Computed values

| formula | space group | functional | mean atomic volume [A^3/atom] | experimental value |
|---|---|---|---|---|
| TlPbI3 | Cmcm, No. 63 | r2SCAN+D4 | 41.8 | volume = 40.81 Å³/atom (diffraction) |
| σ-Ta2Al | P42/mnm, No. 136 | MS2 | 16.6 | - |